Computed values

At the GGA-PBEsol level, ordered AlAs₀.₇₅Sb₀.₂₅ [P3m1] shows a v_t (polycrystal) of 2.994 km s⁻¹ and a Θ_D (elastic) of 342.2 K.
At the PET-MAD-S 1.6 (machine-learned potential) level, zinc-blende SiGe [F-43m] shows a v_t (polycrystal) of 3.485 km s⁻¹ and a Θ_D (elastic) of 414.7 K.
According to non-SCC DFTB (tight binding), willemite-II N₄Si₃ has a v_t (polycrystal) of 6.507 km s⁻¹ and a Θ_D (elastic) of 1023 K. Experimentally, N4Si3 (phase not stated) has a transverse speed of sound of 6204 m/s (ceramic) and a Debye temperature of 1248 K.
At the GGA-PBEsol level, Nb₂ReV [P2/m] shows a v_t (polycrystal) of 2.734 km s⁻¹ and a Θ_D (elastic) of 366.4 K.
According to r²SCAN, AuTh [Cmcm] (constrained to the ThRh lattice) has a v_t (polycrystal) of 1.175 km s⁻¹ and a Θ_D (elastic) of 139.4 K.
According to GGA-PBE, AgAl [R3̄m] has a v_t (polycrystal) of 1.792 km s⁻¹ and a Θ_D (elastic) of 234.7 K.
At the GFN1-xTB (tight binding) level, C₂Ge₂Si₃Sn [Cm] shows a v_t (polycrystal) of 3.500 km s⁻¹ and a Θ_D (elastic) of 452.4 K.
According to SevenNet-l3i5 (machine-learned potential), Sn3PbSeS3 [Imma] has a v_t (polycrystal) of 1.957 km s⁻¹ and a Θ_D (elastic) of 219.6 K.
According to GGA-PBEsol, GeN₄SnZn₂ [Pc] has a v_t (polycrystal) of 3.534 km s⁻¹ and a Θ_D (elastic) of 507.7 K.
At the GGA-PBE level, Al5P3As2 [I-4m2] shows a v_t (polycrystal) of 3.924 km s⁻¹ and a Θ_D (elastic) of 464.0 K.
At the GGA-PBE level, Tl2TiF6 [P-3m1] (remark: doubtful) shows a v_t (polycrystal) of 0.909 km s⁻¹ and a Θ_D (elastic) of 118.0 K.
According to GGA-PBEsol, MgZn2Se3 [Imm2] has a v_t (polycrystal) of 2.203 km s⁻¹ and a Θ_D (elastic) of 256.3 K.
At the SevenNet-0 (machine-learned potential) level, In3ScO6 [R-3] (R-3 order with 50% unlike pairs) shows a v_t (polycrystal) of 3.011 km s⁻¹ and a Θ_D (elastic) of 428.3 K.
According to PET-OMat-S (machine-learned potential), B₄CoFe₃ [C222₁] has a v_t (polycrystal) of 4.352 km s⁻¹ and a Θ_D (elastic) of 723.4 K.
According to MACE-MPA-0 (machine-learned potential), HfNb₃O₈ [Imm2] has a v_t (polycrystal) of 3.438 km s⁻¹ and a Θ_D (elastic) of 495.9 K.
According to GGA-PBE, Ag₂CdIn [Pmm2] has a v_t (polycrystal) of 1.496 km s⁻¹ and a Θ_D (elastic) of 184.1 K.
At the GGA-PBE level, CdHgS₄Zn₂ [Cm] shows a v_t (polycrystal) of 2.083 km s⁻¹ and a Θ_D (elastic) of 243.8 K.
At the GGA-PBEsol level, GeO₈Si₂Sn [Cmm2] shows a v_t (polycrystal) of 5.111 km s⁻¹ and a Θ_D (elastic) of 804.3 K.
At the MACE-MPA-0 (machine-learned potential) level, B₂CoFe [Cc] shows a v_t (polycrystal) of 4.533 km s⁻¹ and a Θ_D (elastic) of 757.8 K.
At the GGA-PBEsol level, Cu3NbTe2S2 [Cmm2] shows a v_t (polycrystal) of 2.177 km s⁻¹ and a Θ_D (elastic) of 254.5 K.
At the MACE-MPA-0 (machine-learned potential) level, N₃NbTi₂ [Cmmm] shows a v_t (polycrystal) of 4.550 km s⁻¹ and a Θ_D (elastic) of 700.7 K.
At the GGA-PBE level, ordered Mg₀.₇₅Zn₀.₂₅O [Pm3̄m] shows a v_t (polycrystal) of 4.899 km s⁻¹ and a Θ_D (elastic) of 756.0 K.
According to SevenNet-l3i5 (machine-learned potential), CsAlSiO4 [P1] has a v_t (polycrystal) of 2.858 km s⁻¹ and a Θ_D (elastic) of 367.7 K.
According to GGA-PBEsol, Au₂MgP [Cmcm] has a v_t (polycrystal) of 1.496 km s⁻¹ and a Θ_D (elastic) of 191.8 K.
According to PBE+D3(BJ), LiBr [P63/mmc] has a v_t (polycrystal) of 2.419 km s⁻¹ and a Θ_D (elastic) of 294.9 K. In the lab, LiBr (Fm-3m) shows a Debye temperature of 244 K (300 K, from elastic constants, elastic origin inferred). In the lab, LiBr (rock salt, Fm-3m) shows a transverse speed of sound of 2.083 km/s (295 K, Hill average of single-crystal elastic constants, ultrasonic pulse).
At the GGA-PBE level, MgO₆Zn₅ [Cm] shows a v_t (polycrystal) of 2.887 km s⁻¹ and a Θ_D (elastic) of 418.0 K.
According to GGA-PBEsol, BiPd₂Zn [Fm3̄m] (constrained to the Pd₂AgBi lattice) (remark: doubtful) has a v_t (polycrystal) of 0.682 km s⁻¹ and a Θ_D (elastic) of 89.10 K.
According to GGA-PBEsol, Al₃As₂Sb [I4̄m2] has a v_t (polycrystal) of 2.995 km s⁻¹ and a Θ_D (elastic) of 340.0 K.
At the r²SCAN level, KMnSb [P4/nmm] shows a v_t (polycrystal) of 2.005 km s⁻¹ and a Θ_D (elastic) of 214.2 K.
According to GGA-PBE, Al₃As₂P [P3m1] has a v_t (polycrystal) of 3.620 km s⁻¹ and a Θ_D (elastic) of 423.1 K.
According to GGA-PBEsol, ordered Sn₀.₂₅Si₀.₇₅O₂ [Immm] has a v_t (polycrystal) of 5.403 km s⁻¹ and a Θ_D (elastic) of 861.0 K.
At the PET-OMat-S (machine-learned potential) level, Si [Ia3̄] shows a v_t (polycrystal) of 4.485 km s⁻¹ and a Θ_D (elastic) of 560.9 K. When it is measured, the Debye temperature is 517 K (polycrystal, calorimetric, low-temperature heat capacity). When Si (Fd-3m) is measured, the transverse speed of sound is 5.34 km/s.